Simulation summary

Calculations on the point defect Si_O (6-fold site) in Ba3SrNb2O9 (space group P-3m1) (1 in 18) with PBE0 yield a computed energy gap between occupied and unoccupied states of 0.000 eV.

Calculations on the point defect Sn_Sb in Sr3SbBr3 (space group Pm-3m) (1 in 4) with r2SCAN meta-GGA yield a total spin moment per cell of 0.997 μB and a highest spin moment of any atom of 0.253 μB.

With DFT (PBEsol), we obtain for a neutral Ge interstitial in GeSi8C (space group Imm2) (50-atom cell, from the pure elements) (remark: doubtful: a reported test of magnetic order or of stability may not show what is said of it) a formation energy of -1.06 eV.

With r2SCAN meta-GGA, we obtain for Au2SeCl2 (space group P-1) an E_f of -0.33 eV per atom.

With BEEF-vdW, we obtain for Hf5In(10-10) surface (space group P-62m) (9.4 Å film) an average DOS within approximately ±0.2 eV of the Fermi level of 1.252 states/eV per atom.

As measured, CaF2 (Fm-3m) has a band gap of 12.0 eV (fluorite). With HSE06 hybrid DFT, we obtain for CaF2 (space group Fm-3m) a computed largest eigenvalue gap in the neighborhood of the Fermi level of 9.351 eV and a computed energy gap between occupied and unoccupied states of 9.351 eV.

Calculations on V4AgTe8 (space group F-43m) with MACE-MPA-0 (machine-learned potential) yield a volume per atom of 26.5 Å³/atom.

Measurements on CdS (F-43m) find a band gap of 2.42 eV (sphalerite, 298 K). With HSE06 hybrid DFT, we obtain for zinc-blende CdS (space group F-43m) a computed largest eigenvalue gap in the neighborhood of the Fermi level of 2.095 eV and a computed energy gap between occupied and unoccupied states of 2.095 eV.

With BEEF-vdW, we obtain for the point defect Mn_Cu in YCuW2O8 (space group P2/c) (1 in 4) a total spin moment per cell of 4 μB and a highest spin moment of any atom of 4.392 μB.

Calculations on the point defect Pt_Mo in A15 Mo3Sn (space group Pm-3n) (1 in 24) with vdW-DF2 yield an average DOS within approximately ±0.4 eV of the Fermi level of 0.738 states/eV per atom.

With r2SCAN meta-GGA, we obtain for the point defect Ti_Sc (site 2 of 3) in Sc5Si6 (space group P2/m) (1 in 20) a lattice constant a of 3.698 Å, a lattice parameter b of 3.922 Å, a lattice constant c of 13.48 Å, an average of the 7 shortest interatomic distances from the doping site of 2.693 Å and a change in average atomic volume of -0.909 %.

With DFT (PBEsol), we obtain for Mo2C(11-20) surface (space group R-3m) (7.4 Å film) an average DOS within approximately ±0.2 eV of the Fermi level of 0.824 states/eV per atom.

Calculations on Pt substituting for Pd (next to 2 Ge and 9 Pd) in Pd5Ge (space group C2/m) (1 in 30) with r2SCAN meta-GGA yield a lattice constant a of 5.539 Å, a lattice parameter b of 7.724 Å, a lattice constant c of 8.472 Å, an average of the 11 shortest interatomic distances from the doping site of 2.780 Å and a change in average atomic volume of 0.084 %.

With OFR2, we obtain for Nb2Ru (space group P-3m1) an average DOS within approximately ±0.4 eV of the Fermi level of 0.597 states/eV per atom.

With HSE06 hybrid DFT, we obtain for CdZn4S2Te3(11-20) surface (space group R3m) (8.3 Å film) an electron affinity χ of 3.44 eV.

As measured, Nb3Ga (Pm-3n) has a volume of 17.21 Å³/atom (diffraction). Calculations on A15 Nb3Ga with r2SCAN meta-GGA yield a volume per atom of 17.2 Å³/atom.

Calculations on Sn2Cd6TeSSe6 (space group Amm2) with PET-OMAD-S (machine-learned potential) yield an E_f of -0.44 eV per atom.

Calculations on the point defect Sn_Ti in Sc2TiInO (space group P4/mmm) (1 in 6) with PBEsol+DMFT yield a largest long-lived d-shell local moment in the paramagnetic state of 1.366 μB and a largest instantaneous d-shell magnetic moment of 1.980 μB.

With vdW-DF2, we obtain for the neutral point defect Va_Zn (site 2 of 3) in Mg3CdZn3O7 (space group Cm) (28-atom cell, from the pure elements) (remark: doubtful: it includes the strain energy of another functional's geometry) a formation energy of 6.06 eV.

With SevenNet-l3i5 (machine-learned potential), we obtain for Ir4Co (space group I4/m) an E_f of -0.05 eV per atom.

Calculations on P substituting for Ge in GeCu2O4 (space group Fddd) (1 in 4) with r2SCAN meta-GGA (remark: not the ground state) yield an average DOS within approximately ±0.4 eV of the Fermi level of 0.197 states/eV per atom, a spin polarisation near the Fermi level of -99.92 %, a total spin moment per cell of 7 μB and a highest spin moment of any atom of 0.628 μB.

Calculations on BaSrCaAg3O6 (space group Cm) with SevenNet-l3i5 (machine-learned potential) (remark: doubtful: the cell and its end members may not have kept one structure) yield a ΔH_mix relative to BaSr2Ag3O6 (C2/m) and BaCa2Ag3O6 (C2/m) of -0.817 meV per atom.

With PET-OMAD-S (machine-learned potential), we obtain for Ta3WRu2 (space group Imma) a volume per atom of 15.8 Å³/atom.

With r²SCAN+SOC, we obtain for the point defect Pt_Rh in TaRh2Zn (space group I4/mmm) (1 in 16) an average DOS within approximately ±0.4 eV of the Fermi level of 0.322 states/eV per atom.

Calculations on the (110) surface of CaSc4Ni5 (space group P4/mmm) (4.5 Å film) with r2SCAN meta-GGA yield a computed E_g of 0.00 eV.

With Stillinger-Weber (force field), we obtain for ordered Zn0.75Hg0.25Se (space group Cm) a Hill-averaged shear modulus G_H of 27.29 GPa, a Young's modulus E in the Hill approximation of 72.09 GPa, a largest normal-mode wavenumber at the simulation cell's Brillouin-zone center of 327.2 cm⁻¹, a ΔH_mix relative to ZnSe (P63mc) and HgSe (P63mc) of 12.53 meV per atom, a ν (Hill average) of 0.321 and a speed of sound (longitudinal, polycrystalline) of 4.097 km s⁻¹.

Calculations on MnPd2O6 (space group P-31m) with HSE12 yield a highest spin moment of any atom of 2.878 μB.

Calculations on the neutral point defect Va_Ni (site 1 of 3) in Y2Ni4CuAs3 (space group P-4m2) (30-atom cell, from the pure elements) with r²SCAN+rVV10 yield a formation energy of 0.55 eV.

Calculations on ZrCoNiZn (space group F-43m) with MACE-MPA-0 (machine-learned potential) yield an E_f of -0.31 eV per atom.

Calculations on the point defect As_Si in SrSi2-type BaSi2 (1 in 16) with r²SCAN+D3(BJ) (remark: doubtful: the moment doesn't fit the electron count, so bands are partly filled on this k-mesh) yield a total spin moment per cell of 0.758 μB and a highest spin moment of any atom of 0.057 μB.

In experiments on undoped Mg2SiO4 (forsterite, Pnma), the optical gap is 7.5 eV (single crystal, onset of absorption, possibly excitonic, band gap may be higher, optical transmission). With r2SCAN meta-GGA, we obtain for the point defect Nb_Si in Mg2SiO4 (space group P-3m1) (1 in 6) (remark: doubtful: the run may have ended in a false, metastable or unconverged electronic or spin state) a computed largest eigenvalue gap in the neighborhood of the Fermi level of 4.414 eV and a computed energy gap between occupied and unoccupied states of 0.000 eV.

Calculations on the point defect Lu_Ca in CaTiSb2 (space group R3m) (1 in 7) with r2SCAN meta-GGA yield a ΔE_sub of 0.30 eV.